First-principles data

formula  symmetry  case  functional  result  observed
Cu1 Te4 V2  C2/m  (101) surface plane  r²SCAN  surface energy 0.33 J/m2  -
Ho1 Pt1 Sn1  P-62m  -  r²SCAN  volume 21.3 Å³/atom  volume = 21.00 Å³/atom (diffraction)